Calculated properties

TiTaRuAl (Pmmm)
functional: PBEsol
min. optical phonon freq. at Γ (imag. as negative): 134.4 cm⁻¹

InAl4P5 (Imm2), +4.5% shear strain between [100] and [001]
functional: PBEsol
min. optical phonon freq. at Γ (imag. as negative): 71.52 cm⁻¹
mean electronic dielectric constant ε∞: 8.821
zero-frequency electronic refractive index (directional average): 2.970

ScRhNiCd (F4̄3m)
functional: LDA
min. optical phonon freq. at Γ (imag. as negative): 149.2 cm⁻¹

MnNi2Al (Fm-3m)
functional: LDA
min. optical phonon freq. at Γ (imag. as negative): 170.9 cm⁻¹

CaCu4P2 (R-3m), -0.5% biaxial strain in the (0001) plane
functional: r²SCAN
min. optical phonon freq. at Γ (imag. as negative): 84.98 cm⁻¹

Al4P3As (P-4m2), +2% biaxial strain in the (001) plane, other dimensions held
functional: MACE-MPA-0 (machine-learned potential)
min. optical phonon freq. at Γ (imag. as negative): 106.7 cm⁻¹

Ag₂HgSnSTe₃ (Cm)
functional: r²SCAN
min. optical phonon freq. at Γ (imag. as negative): 19.73 cm⁻¹

Pt2AgB (R3m)
functional: PET-OMat-S (machine-learned potential)
min. optical phonon freq. at Γ (imag. as negative): 67.36 cm⁻¹

Sr₂CuGa (R3m)
functional: MACE-MPA-0 (machine-learned potential)
min. optical phonon freq. at Γ (imag. as negative): 74.45 cm⁻¹

In2Ga4AlP7 (Imm2)
functional: PBEsol
min. optical phonon freq. at Γ (imag. as negative): 50.26 cm⁻¹

Be₅MgS₄Te₂ (P3m1)
functional: r²SCAN
min. optical phonon freq. at Γ (imag. as negative): 50.37 cm⁻¹

CuBC₄N₄ (P4̄3m), -3% uniaxial strain parallel to [001]
functional: PBEsol
min. optical phonon freq. at Γ (imag. as negative): 87.03 cm⁻¹
mean electronic dielectric constant ε∞: 3.273
zero-frequency electronic refractive index (directional average): 1.809
extraordinary minus ordinary refractive index: -0.034

Ti₃MnFe₂ (P4/mmm), under 2 GPa pressure
functional: PET-OMat-S (machine-learned potential)
min. optical phonon freq. at Γ (imag. as negative): 114.3 cm⁻¹

Rb₂AsAgCl₆ (Fm3̄m)
functional: HSE06
min. optical phonon freq. at Γ (imag. as negative): -27.32 cm⁻¹

rock-salt GaTe (Fm-3m), +6.75% shear strain between [001] and [110]
functional: PBEsol
min. optical phonon freq. at Γ (imag. as negative): 80.03 cm⁻¹

BaCu₂Sn (R3̄m)
functional: HSE06
min. optical phonon freq. at Γ (imag. as negative): 53.15 cm⁻¹

Cu₂InScO₄ (C2/m)
functional: r²SCAN
min. optical phonon freq. at Γ (imag. as negative): 72.28 cm⁻¹
average lattice thermal conductivity at 300 K: 19.32 W m-1 K-1
mean phonon thermal conductivity κph at 300 K, excluding phonon-isotope scattering: 19.63 W m-1 K-1

Au3VTe4 (P-43m), on the lattice of Ag3VTe4
functional: PET-MAD-S 1.6 (machine-learned potential)
min. optical phonon freq. at Γ (imag. as negative): 38.84 cm⁻¹

LaSe₂ (C2/m)
functional: r²SCAN
min. optical phonon freq. at Γ (imag. as negative): 56.70 cm⁻¹

L21 MnPd₂Sn
functional: optPBE-vdW
min. optical phonon freq. at Γ (imag. as negative): 98.51 cm⁻¹

ordered In₀.₅Al₀.₅P (P4̄m2)
functional: HSE06
min. optical phonon freq. at Γ (imag. as negative): 65.52 cm⁻¹

Ca₃ZnO₄ (Cmmm)
functional: PBEsol
min. optical phonon freq. at Γ (imag. as negative): -42.38 cm⁻¹
mean electronic dielectric constant ε∞: 4.262
zero-frequency electronic refractive index (directional average): 2.064

hawleyite (CdS), -0.5% (110) biaxial strain
functional: r²SCAN
min. optical phonon freq. at Γ (imag. as negative): 231.0 cm⁻¹
average lattice thermal conductivity at 300 K: 15.39 W m-1 K-1
mean phonon thermal conductivity κph at 300 K, excluding phonon-isotope scattering: 16.25 W m-1 K-1
measured: unstrained CdS (P63mc): thermal conductivity = 20 W/(m K) (283 K, handbook value)

ordered K₁.₅Na₀.₅Mo₀.₅W₀.₅O₄ (P3m1), +0.5% uniaxial strain parallel to [112̄0]
functional: HSE06
min. optical phonon freq. at Γ (imag. as negative): -25.71 cm⁻¹

ordered Zn₀.₅Cd₀.₅Se₀.₇₅Te₀.₂₅ (Pm)
functional: PBEsol
min. optical phonon freq. at Γ (imag. as negative): 22.71 cm⁻¹

CV2 (P-3m1), +2.4% uniaxial strain along [11-20], other dimensions held
functional: PET-MAD-S 1.6 (machine-learned potential)
min. optical phonon freq. at Γ (imag. as negative): 208.9 cm⁻¹

MoN2F4 (P-1), -1.6% uniaxial strain along [100]
functional: rVV10
min. optical phonon freq. at Γ (imag. as negative): 28.68 cm⁻¹

YPdP (P63/mmc), +2% biaxial strain in the (0001) plane
functional: PET-OMat-S (machine-learned potential)
min. optical phonon freq. at Γ (imag. as negative): 41.65 cm⁻¹

ordered AlSb₀.₂As₀.₈ (Immm)
functional: PBEsol
min. optical phonon freq. at Γ (imag. as negative): 53.44 cm⁻¹

Co₂ZnGe₂ (P3̄m1), constrained to the Co₂SiGe₂ lattice
functional: HISS
min. optical phonon freq. at Γ (imag. as negative): 160.1 cm⁻¹

KLaSTe (R3m)
functional: PBEsol
min. optical phonon freq. at Γ (imag. as negative): 89.13 cm⁻¹
average lattice thermal conductivity at 300 K: 2.138 W m-1 K-1
in-plane (⊥ c) lattice thermal conductivity at 300 K: 2.652 W m-1 K-1
lattice thermal conductivity κL along c at 300 K: 1.110 W m-1 K-1
mean phonon thermal conductivity κph at 300 K, excluding phonon-isotope scattering: 2.163 W m-1 K-1

GaPbIO₆ (P312), +0.5% (0001) biaxial strain
functional: PBEsol
min. optical phonon freq. at Γ (imag. as negative): 79.70 cm⁻¹
mean electronic dielectric constant ε∞: 4.724
zero-frequency electronic refractive index (directional average): 2.174